Simulation summary

With PBEsol, we obtain for RhCo (Pm-3m) a density of 10.77 g/cm³, a mean distance to the nearest neighbour of 2.530 Å, a lattice constant a of 2.922 Å and a shortest distance from Rh to another atom of 2.530 Å.

Calculations on a two-dimensional structure of WMoS₄ (uniaxial ε = -2% along the shortest lattice translation) with revPBE yield an ionization energy of 5.7 eV.

With PET-OMat-S (machine-learned potential), we obtain for Ge5Si2C3 (R3m) an energy of formation of 0.5 eV/atom.

With WC, we obtain for gamma-Ge₃N₄ (Fd-3m) (remark: doubtful: it includes the strain energy of another functional's geometry) an energy relative to the P31c structure of -29.20 meV/atom.

With PBE, we obtain for Sr2Fe2OS2F2 (I4/mmm) (+2% uniaxial strain along [100]) a density of states within about 0.2 eV of the Fermi level of 0.385 states/eV per atom, a largest spin moment on one atom of 3.443 μB, an energy relative to the unstrained cell of 1.732 meV/atom and a uniaxial stress, positive in tension of 1.904 GPa. Measurements on unstrained Sr2Fe2OS2F2 (I4/mmm) find an ordered moment of 3.3 μB (for Fe, 12 K, neutron powder diffraction).

Calculations on Co₄HfZrNi₄ (Cmmm) with PBEsol yield a net moment of 0.6 μB/atom.

With PET-OMat-S (machine-learned potential), we obtain for ZrGeSi₂O₈ (P2/m) (biaxial ε∥ = -1%, (100) plane) an energy relative to the unstrained cell of 2.320 meV/atom and a mean in-plane stress, positive in tension of -3.942 GPa.

Calculations on SnSi5C6 (C2) (at 20 GPa) with GLLB-SC yield a mean electron mass of 0.30 m_e.

Calculations on Co3Au3Sn2 (R-3m) with LDA yield a density of states within about 0.2 eV of the Fermi level of 1.072 states/eV per atom, a spin polarisation near the Fermi level of -57.73 % and a largest spin moment on one atom of 1.588 μB.

Calculations on a two-dimensional structure of As₂Se₃ with r²SCAN yield an electron affinity of 4.5 eV.

Calculations on LaLuTaNbO₈ (P2) with r²SCAN yield a calculated smallest direct gap of 4.176 eV.

With LDA+SOC, we obtain for ZnAl₂GeO₆ (P-6m2) (4.5 GPa) a density of states within about 0.2 eV of the Fermi level of 0.077 states/eV per atom.

With PBEsol, we obtain for Ba₂TaRuO₆ (P4/mmm) (-2% axial strain in the [100] direction) (remark: doubtful) a volume of 13 Å³/atom.

With GW (G0W0 from PBE), we obtain for MgZnO₂ (R-3m) a calculated band gap of 4.5 eV. In the lab, Mg0.5Zn0.5O (alloy) shows a band gap of 4.5 eV (film).

With rSCAN, we obtain for a two-dimensional structure of CuBr (at the lattice parameters of CuI) a mean electron mass of 0.42 m_e.

Calculations on a two-dimensional structure of MoReTe₄ (uniaxial ε = +2.4% along the shortest lattice translation) with r²SCAN yield a work function of 4.4 eV.

With LDA, we obtain for Ga2ScBN4 (Cm) (on the lattice of Ga2AlBN4) a calculated band gap of 2.4 eV.

With PBEsol, we obtain for 4H-SiC (P63mc) (-1% biaxial strain in the (0001) plane) a lattice constant a of 3.049 Å, a lattice constant c of 10.10 Å, a density of 3.275 g/cm³, a mean distance to the nearest neighbour of 1.872 Å, a shortest distance from Si to its first shell of neighbours of 1.871 Å and a longest distance from Si to its first shell of neighbours of 1.893 Å. When unstrained SiC (4H, P63mc) is measured, a = 3.073, c = 10.053 Å (300 K, X-ray diffraction) and the density is 3.16 g/cm³.

With PBE, we obtain for cubic SrZrO₃ (Pm-3m) a bulk modulus of 153 GPa. Measurements on SrZrO3 (Pnma) find a bulk modulus of 157 GPa (powder, quoted from McKnight et al. and Knight and Bull).

With PBEsol, we obtain for GeZr₂O₆ (Immm) (4 GPa) a lattice constant a of 3.503 Å, a lattice constant b of 4.967 Å, a lattice constant c of 10.50 Å, a density of 6.381 g/cm³, a mean distance to the nearest neighbour of 2.102 Å and a mean distance from the Ge site to its 8 nearest neighbours of 2.090 Å.

With PBEsol, we obtain for ZrSiCSn (P3m1) (remark: doubtful: the cell's symmetry or starting geometry may have kept it from a lower structure) a density of states within about 0.2 eV of the Fermi level of 0.547 states/eV per atom.

With PBEsol, we obtain for γ′-Ni₄N a lattice constant a of 3.677 Å, a density of 8.308 g/cm³, a mean distance to the nearest neighbour of 1.991 Å, a shortest distance from Ni to its first shell of neighbours of 1.839 Å and a longest distance from Ni to its first shell of neighbours of 2.600 Å. In experiments on it, a = 3.72 Å (cubic, Fe4N type).

Calculations on CdZn₃S₄ (P3m1) with PBE yield a bulk modulus of 59 GPa.

With PBE+D3, we obtain for BiAsN₂F₂ (C2/c) ([001]–[010] shear strain: +4.5%) a calculated smallest direct gap of 2.168 eV.